Computed values

- CoMoSi (110) (No. 216), film thickness 3.9 Å: DFT-LDA calculated bandgap 0.00 eV
- ordered Ti2Ge0.5Si0.5 (101) (No. 124), film thickness 7.7 Å: r2SCAN+SOC density of states within about 0.2 eV of the Fermi energy 0.818 states/eV per atom
- Heusler SnCo2Mn: WC net magnetization 1.25 μB/atom; vs experiment: saturation moment per atom = 1.235 μB (powder, 5 K, SQUID)
- CuAg4 (No. 63): DFT-LDA density of states within about 0.2 eV of the Fermi energy 0.258 states/eV per atom